DFT results

r2SCAN+rVV10 run on NiSi2 (Fm-3m), +3% uniaxial strain along [110] finished: volume per atom = 13 A^3/atom; vs experiment: unstrained NiSi2 (Fm-3m): volume = 13.17 Å³/atom (diffraction)
DFT (PBEsol) run on MgCd2S3 (P3m1), (0001) in-plane biaxial strain of -2% finished: volume per atom = 23 A^3/atom
MACE-MPA-0 (machine-learned potential) run on Rh4NiAu (P4/mmm) finished: volume per atom = 14 A^3/atom
DFT (r2SCAN) run on HfNbC2 (R-3m), +2% biaxial strain in the (11-20) plane finished: volume per atom = 12 A^3/atom
PET-OMat-S (machine-learned potential) run on ZrTi2Co6Ge3 (Immm) finished: volume per atom = 13 A^3/atom
DFT (PBEsol) run on BaRh2GeAs (Fmm2) finished: volume per atom = 21 A^3/atom
DFT (r2SCAN) run on CuAl3As2Se2 (P-4m2) finished: volume per atom = 22 A^3/atom
PET-OMat-S+D3(BJ) (machine-learned potential) run on Ba4Li3AgP4 (Imm2) finished: volume per atom = 25 A^3/atom
DFT (PBEsol) run on CaAu2Al (R-3m) finished: volume per atom = 21 A^3/atom
DFT-LDA run on RbCdBiI6 (P312), at 6 GPa finished: volume per atom = 35 A^3/atom
PET-OMat-S (machine-learned potential) run on Sn2SiC (P3m1) finished: volume per atom = 22 A^3/atom
WC run on MgZnRh2N2 (P4/mmm) finished: volume per atom = 12 A^3/atom
Tersoff (force field) run on zinc-blende SiGe (F-43m), +1% biaxial strain in the (111) plane finished: volume per atom = 22 A^3/atom
MACE-MPA-0 (machine-learned potential) run on BiGeTe2 (R-3m) finished: volume per atom = 31 A^3/atom
PET-MAD-S 1.6 (machine-learned potential) run on NaBaSF (P4/nmm) finished: volume per atom = 23 A^3/atom
DFT (PBEsol) run on BeZnSe2 (Pna2_1), at 1.5 GPa finished: volume per atom = 19 A^3/atom